DFT results

LiWOsGa [F-43m] | r²SCAN | mass per unit volume 13.59 g/cm3 | E_hull (compound itself excluded from the hull) 16 meV atom⁻¹ | energy of cohesion 5.31 eV/atom | DOS at EF 0.03 per eV per atom
BaLaSn2O6 [No. 155], (10-11)-oriented surface | r2SCAN+rVV10 (remark: perhaps lowered by a distortion) | surface energy σ 0.28 J/m²
ordered Mg0.3Zn0.7 [No. 194] | r²SCAN | mass per unit volume 5.38 g/cm3 | energy of cohesion 1.62 eV/atom | DOS at EF 0.308 per eV per atom
Li2O [No. 141] | r²SCAN | volume 10.7 Å³/atom; vs expt.: Li2O (Fm-3m): volume = 8.22 Å³/atom (diffraction)
NaCaAg2 [No. 225] | r²SCAN | mass per unit volume 4.91 g/cm3 | energy of cohesion 2.34 eV/atom | DOS at EF 0.328 per eV per atom
Li6Mg3CrGe2O12 [No. 1] | r2SCAN+U (remark: the magnetic order is undecided) | maximum local magnetic moment 1.54 μB | Js 0.09 T | energy of the lowest non-ferromagnetic order relative to the ferromagnetic state 0.0 meV per magnetic atom
ScSbS3 [No. 11] | G₀W₀@r2SCAN, with spin-orbit coupling where it matters, at 300 K | DOS mass of electrons mde from G0W0 quasiparticle bands 1.12 m0
V2O5 [No. 85] | r²SCAN | magnetic moment per atom 0.00 μB/atom
Rb2Co2PtTe6 [No. 162], (0001)-oriented surface, spin-paired calculation | r²SCAN | ionization energy 0.92 eV
La4InO3 [P63/mmc] | r²SCAN | average interband ε2 from 800 to 2500 nm 38.7 | mean absorption cross section per unit volume of a small sphere in water at wavelengths from 700 to 1350 nm 6.7 μm² per μm³ | mean absorption cross section per unit volume of a small sphere in water at wavelengths from 400 to 700 nm 39.6 μm² per μm³
Ta2V4O9 [No. 2] | r2SCAN+U (remark: without scattering by spins) | r2SCAN+U phonon thermal conductivity in the a direction at 300 K from Boltzmann transport theory 11.21 W/m-K | κ_lat,b (300 K, BTE, r²SCAN+U) 12.23 W/m-K | κL along c at 300 K (r2SCAN+U, phonon BTE) 11.39 W/m-K | largest principal value of the r2SCAN+U BTE lattice thermal conductivity tensor at 300 K 13.93 W/m-K | κl,avg (300 K, isotopically pure, BTE, r²SCAN+U) 11.83 W/m-K
ScTi3C4 [No. 221] | r²SCAN | 300 K resistivity of 8-nm-wide square nanowires calculated with the r²SCAN functional 20.8 μΩ-cm
KInSb4 [C2], temperature: 300 | r2SCAN+rVV10 | κph ∥ c (300 K, BTE, r2SCAN) 0.50 W/m-K
CaDyTiNbO4N2 [P21] | r²SCAN | mass per unit volume 6.09 g/cm3 | E_hull (compound itself excluded from the hull) 34 meV atom⁻¹
NaCa2Ta2NbN6 [C2/m] | r²SCAN | volume 11.9 Å³/atom
LiYMgWN4 [No. 14] | r²SCAN | elastic shear modulus 36 GPa | Young's modulus E 95 GPa